DFT results

crystal, space group, case, theory, remark, highest Γ-point phonon frequency [1/cm], experimental value
gadolinium(III) arsenate, I41/amd, +1.12% shear strain between [110] and [001], r2SCAN, without LO-TO splitting, 877, unstrained GdAsO4 (I41/amd): highest zone-centre phonon = 887 cm⁻¹ (polarised Raman)
CHfSbTi, P-6m2, -, PBEsol, without LO-TO splitting, 587, -
Mg2V2O7, P-1, +1.6% uniaxial strain along [100], r2SCAN, without LO-TO splitting, 1034, -
AgCdH6Ir, F-43m, -, PBEsol, without LO-TO splitting, 2068, -
SbAsO4, I41md, -, PET-OMat-S (machine-learned potential), without LO-TO splitting, 680, -
tetradymite (Bi2STe2), -, +3.38% shear strain between [1-100] and [0001], LDA, without LO-TO splitting, 196, -
Al2Ga3Lu, P-3m1, -, MACE-MPA-0 (machine-learned potential), without LO-TO splitting, 229, -
L12 Pt3Sn, -, -, PBEsol, without LO-TO splitting, 176, -
AgAuBa2O4, C2/m, -, PBE0+SOC, without LO-TO splitting, 581, -
O4SnTi, I41/amd, -, r2SCAN, without LO-TO splitting, 904, -
AsAuRb2, Cmcm, -, AM05, without LO-TO splitting, 206, -
Al4Ba2Ga3InSr2, I4mm, +3% shear strain between [110] and [001], MACE-MPA-0 (machine-learned potential), without LO-TO splitting, 225, -
tiemannite (mercury(II) selenide), -, -2% biaxial strain in the (110) plane, PBEsol, without LO-TO splitting, 131, "unstrained HgSe (F-43m): highest zone-centre phonon = 133 cm⁻¹ (90 K, Raman scattering)"
Cd3PbTe4, Pmm2, on the lattice of Cd3HgTe4, HSE06, without LO-TO splitting, 165, -
calcium zirconium trioxide, Pm-3m, on the lattice of CaGeO3, PBEsol, without LO-TO splitting, 1051, -
NbRh, P2/m, at 6 GPa, PET-OMat-S (machine-learned potential), without LO-TO splitting, 221, -